Computed values

Crystal; Space group; Case; expt.; Theory; Atomic volume [A^3/atom]
Ag2POF5; Imm2; -; -; SevenNet-l3i5 (machine-learned potential); 17.1
SnGe6C; P3m1, trigonal; -; -; HSE06; 21.5
Ga2AlP2As; P-3m1, trigonal; at 4.5 GPa; -; r²SCAN; 16.6
magnesium indium chloride MgInCl3; Pm-3m, cubic; -; -; SevenNet-0 (machine-learned potential); 25.1
wurtzite magnesium telluride; -; at 1 GPa; MgTe (P63mc) at ambient pressure: volume 33.00 Å³/atom (diffraction); mBEEF; 32.9
GaAl3N3P; Cm, monoclinic; +3% biaxial strain in the (010) plane; -; r²SCAN; 13.4
Pt-Ni-Cu compound PtNiCu2; I4/mmm, tetragonal; -; -; GGA-PBEsol; 12.1
CdZn3SeTe3; R3m, rhombohedral; -; -; WC; 28.7